PET-OMat-S (machine-learned potential) run on chalcopyrite silver indium telluride finished: V/N = 35.1 A^3/atom; vs expt.: volume 33.02 Å³/atom (diffraction)